S8O (Pca21): theory against experiment

Volume. Calculations give 23.19 Å³/atom with r2SCAN+rVV10, 24.66 Å³/atom with MACE-MPA-0+D3(BJ) (machine-learned potential), 23.67 Å³/atom with r2SCAN+D4, 23.14 Å³/atom with r2SCAN+D3(BJ), 22.96 Å³/atom with rev-vdW-DF2 and 25.61 Å³/atom with DFT (r2SCAN). In the lab it is 23.66 Å³/atom (diffraction).

Density. Calculations give 2.12 g/cm³ with r2SCAN+D4, 2.17 g/cm³ with r2SCAN+rVV10, 2.16 g/cm³ with rev-vdW-DF2, 1.96 g/cm³ with DFT (r2SCAN) and 2.173 g/cm³ with r2SCAN+D3(BJ). In the lab it is 2.13 g/cm³.